SnCr₃O₈ (space group Pmmm) was studied in PET-OMat-S (machine-learned potential) (remark: without LO-TO splitting), where its highest-frequency Γ mode without LO–TO splitting equals 774 cm⁻¹.
Within PET-OMAD-S (machine-learned potential), beta-brass (CuZn) (space group Pm-3m) (at 10 GPa) (remark: without LO-TO splitting) is found to have a highest-frequency Γ mode without LO–TO splitting of 239 cm⁻¹.
WC-type MoN (space group P-6m2) was studied in PBEsol (remark: without LO-TO splitting), where its highest-frequency Γ mode without LO–TO splitting equals 512 cm⁻¹.
TiZrCa₂O₆ (space group P4/mmm) was studied in SevenNet-l3i5 (machine-learned potential) (remark: without LO-TO splitting), where its highest-frequency Γ mode without LO–TO splitting equals 833 cm⁻¹.
Within PBE+D3(BJ), MgAl2S2Se2 (space group R-3m) (remark: without LO-TO splitting) is found to have a highest-frequency Γ mode without LO–TO splitting of 576 cm⁻¹.
NbCs₃O₈ (space group I-42m) was studied in PBEsol (remark: without LO-TO splitting), where its highest-frequency Γ mode without LO–TO splitting equals 910 cm⁻¹. In experiments on it, the highest zone-centre phonon is 835 cm⁻¹ (powder, room-temperature Raman).
A freestanding sheet of MoS₂ was studied in PBE (remark: without LO-TO splitting), where its highest-frequency Γ mode without LO–TO splitting equals 459 cm⁻¹.
Within PET-MAD-S 1.6 (machine-learned potential), Mo₃WN₄ (space group P-6m2) (remark: without LO-TO splitting) is found to have a highest-frequency Γ mode without LO–TO splitting of 610 cm⁻¹.
CSi₂N₄ (space group P2₁/m) (+2% uniaxial deformation along [010]) was studied in GFN1-xTB (tight binding) (remark: without LO-TO splitting), where its highest-frequency Γ mode without LO–TO splitting equals 1096 cm⁻¹.
Within PBEsol, rosiaite-type NiSb₂O₆ (space group P-31m) (remark: without LO-TO splitting) is found to have a highest-frequency Γ mode without LO–TO splitting of 635 cm⁻¹.
Within PBE+D2, CdCl2-type MgCl₂ (+1.2% (0001) biaxial strain) (remark: without LO-TO splitting) is found to have a highest-frequency Γ mode without LO–TO splitting of 330 cm⁻¹.
HgCd₂STe₂ (space group P3m1) was studied in PBEsol (remark: without LO-TO splitting), where its highest-frequency Γ mode without LO–TO splitting equals 245 cm⁻¹.
3R-WS2 (space group R3m) (+1.2% shear strain between [1-100] and [0001]) was studied in PBE+D3(BJ) (remark: without LO-TO splitting), where its highest-frequency Γ mode without LO–TO splitting equals 433 cm⁻¹. When WS2 (P63/mmc) is measured, the highest zone-centre phonon is 438 cm⁻¹ (at 300 K, by infrared reflectance, on a pressed pellet).
Within PBE, LuSi2 (space group P6/mmm) (+0.5% biaxial strain in the (0001) plane) (remark: without LO-TO splitting) is found to have a highest-frequency Γ mode without LO–TO splitting of 391 cm⁻¹.
A freestanding sheet of As₂Te₃ was studied in PBE+D3 (remark: without LO-TO splitting), where its highest-frequency Γ mode without LO–TO splitting equals 203 cm⁻¹.
hcp Ta was studied in optB88-vdW (remark: without LO-TO splitting), where its highest-frequency Γ mode without LO–TO splitting equals 184 cm⁻¹.